Computed values

[MACE-MPA-0 (machine-learned potential)] B2 AlRh (Pm-3m): mean atomic volume = 13.5 Å^3/atom
[MACE-MPA-0 (machine-learned potential)] In₃P₂As (P3m1): mean atomic volume = 27.6 Å^3/atom
[PBEsol] α-WSi₂, biaxially strained by -1% in the (001) plane: mean atomic volume = 13.2 Å^3/atom; vs expt.: unstrained WSi2 (I4/mmm): volume 13.48 Å³/atom (diffraction)
[SevenNet-0 (machine-learned potential)] BaH₂ (Pnma): mean atomic volume = 18.8 Å^3/atom; vs expt.: volume 18.54 Å³/atom (diffraction)
[SevenNet-l3i5 (machine-learned potential)] TaNbCN (Pm), biaxially strained by +2% in the (001) plane: mean atomic volume = 11.7 Å^3/atom
[PET-OMat-S (machine-learned potential)] SnSiO₄ (Cmmm), uniaxial strain ε = +1% along [001]: mean atomic volume = 10.3 Å^3/atom
[PBEsol] Sc₄HfGeSi₂O₁₄ (Cm): mean atomic volume = 12.4 Å^3/atom
[PET-OMat-S (machine-learned potential)] CoB (Pnma), at 5 GPa: mean atomic volume = 7.6 Å^3/atom; vs expt.: CoB (Pnma) at ambient pressure: volume 7.86 Å³/atom (diffraction)
[PBEsol] WMoO₆ (Pmm2), biaxially strained by -2% in the (010) plane: mean atomic volume = 13.5 Å^3/atom
[r2SCAN] LuS2 (P4/nmm): mean atomic volume = 18.7 Å^3/atom
[PET-OMat-S (machine-learned potential)] WRu (P4/mmm): mean atomic volume = 15.0 Å^3/atom
[PBE] CaCdGeP₂ (P6₃mc), uniaxial strain ε = -2% along [11-20]: mean atomic volume = 23.9 Å^3/atom
[PBE+U] Na2Co2B2O7 (P-31c): mean atomic volume = 12.8 Å^3/atom
[r2SCAN] zinc-blende ZnS: mean atomic volume = 19.4 Å^3/atom; vs expt.: volume 19.09 Å³/atom (diffraction)
[PBEsol] TaNbCo₄ (P-6m2): mean atomic volume = 12.2 Å^3/atom
[PBEsol] LiIn (Pm-3m): mean atomic volume = 18.8 Å^3/atom; vs expt.: LiIn (Fd-3m): volume 19.53 Å³/atom (diffraction)
[MACE-MPA-0 (machine-learned potential)] Au5Sn (R32), +1.6% biaxial strain in the (10-10) plane: mean atomic volume = 19.2 Å^3/atom; vs expt.: unstrained Au5Sn (R32): volume 17.88 Å³/atom (diffraction)
[PET-OMat-S (machine-learned potential)] ZrSi5C6 (P3m1): mean atomic volume = 11.4 Å^3/atom
[PBE] auricupride (AuCu₃): mean atomic volume = 13.5 Å^3/atom; vs expt.: volume 13.08 Å³/atom (diffraction)
[MACE-MPA-0 (machine-learned potential)] B20 FeSi: mean atomic volume = 10.7 Å^3/atom
[PBE] MgZn₇O₈ (Pm): mean atomic volume = 12.3 Å^3/atom
[MACE-MPA-0 (machine-learned potential)] W₂CrO₉ (Cmmm): mean atomic volume = 14.9 Å^3/atom
[AM05] NbMoCSi (Pmn21): mean atomic volume = 12.9 Å^3/atom
[PBEsol] Al₃B₂As₅ (R3m): mean atomic volume = 19.1 Å^3/atom
[r2SCAN] cubic GeTe: mean atomic volume = 26.4 Å^3/atom; vs expt.: volume 27.16 Å³/atom (diffraction)
[PBEsol] rock-salt MgS: mean atomic volume = 17.4 Å^3/atom; vs expt.: volume 17.61 Å³/atom (diffraction)
[PBE] SiO2 (Fd-3m), +1.2% uniaxial strain along [001]: mean atomic volume = 17.7 Å^3/atom; vs expt.: unstrained SiO2 (Fd-3m): volume 15.04 Å³/atom (diffraction)
[PBE] SnSi3Ge4 (Cm): mean atomic volume = 23.7 Å^3/atom
[PBE] PbSb2O6 (R-3m), at 4.5 GPa: mean atomic volume = 13.0 Å^3/atom; vs expt.: PbSb2O6 (P-31m) at ambient pressure: volume 14.54 Å³/atom (diffraction)
[LDA] ZrVF₆ (Fm-3m): mean atomic volume = 15.8 Å^3/atom; vs expt.: volume 16.74 Å³/atom (diffraction)
[PBE] B2 NiMn (Pm-3m): mean atomic volume = 12.4 Å^3/atom; vs expt.: volume 13.23 Å³/atom (diffraction)
[PBE] Bi4O4SeTe (C2/m), +3% uniaxial strain along [001]: mean atomic volume = 20.2 Å^3/atom